First-principles data

Measurements on CdF2 (Fm-3m) find a volume of 13.03 Å³/atom (diffraction). We ran AFQMC on fluorite CdF2 (Fm-3m) (on the r2SCAN structure) (remark: in a supercell of 6 atoms, carried to the infinite crystal by the RPA) and found that its atomic volume is 13 Å3/atom.

In experiments on CsCuS6 (P-1), the band gap is 2.2 eV. When CsCuS6 (P-1) is calculated with LAK, the calculated E_g^dir is 1.36 eV.

We ran optB88-vdW on Na2WO4 (Fd-3m) and found that its calculated band gap is 5.1 eV.

In the lab, Ag8SiS6 (Pna21) shows a = 15.058, b = 7.436, c = 10.541 Å (298 K, powder XRD, on the paper's own axes). When Ag8SiS6 (Pna21) is calculated with r²SCAN0, the length of lattice vector a is 15.108 angstrom, the b is 7.483 angstrom and the unit-cell parameter c is 10.592 angstrom.

Experimentally, CoBr2 (P-3m1) has a bulk modulus of 24.9 GPa. We ran rev-vdW-DF2 on CoBr2 (P-3m1) and found that its bulk modulus is 24 GPa.

Experiment gives SrAl2O4 (P21) an optical gap of 6.5 eV (onset of fundamental absorption in VUV spectra). We ran HISS on SrAl2O4 (P21) (on the r2SCAN structure) and found that its calculated band gap is 6.9 eV.

We ran PET-MAD, Reuss's bound at 300 K, on a structure that the potential relaxed and DFT didn't on SrIn2As2 (P63/mmc) and found that its bulk modulus is 46 GPa.

As measured, Ca2InNbO6 (P21/c) has a volume of 12.52 Å³/atom (diffraction). When double perovskite Ca2InNbO6 is calculated with DFT (PBEsol), the atomic volume is 12 Å3/atom.

As measured, W18O49 (P2/m) has a volume of 13.16 Å³/atom (diffraction). We ran BEEF-vdW on Magnéli phase W18O49 and found that its atomic volume is 14 Å3/atom.

We ran r²SCAN0 on cristobalite-type BPO4 (I-4) and found that its total (electronic + ionic) dielectric constant is 5.

When NbSe3 (P2_1/m) is calculated with LAK, the total magnetic moment per atom is 0.0 μB/atom.

We ran optB88-vdW on 1T-NiTe2 and found that its longitudinal wave velocity v_l is 3.40 km s⁻¹, its transverse speed of sound is 1.82 km s⁻¹ and its Debye temperature (Θ_D) is 204 K.